DFT results

FeNi (Pmma, No. 51); PET-OMat-S (machine-learned potential); average volume per atom 11.2 A^3/atom [experimental value: FeNi (P4/mmm): volume = 11.49 Å³/atom (diffraction)]
LaLuTe₆ (Amm2, No. 38); PBE+D3(BJ); E_f -0.96 eV per atom
Pb₃SSeTe (P3m1, No. 156), (112̄0) surface, 6.5 Å thick; DFT (r2SCAN); ionization energy 4.62 eV
AlGa₅P₅As (Pm, No. 6), germanium on the gallium site (Ge_Ga) (site 1 of 5), on 1 of 10 sublattice sites; DFT (LDA) (remark: doubtful); substitution energy E_sub 1.44 eV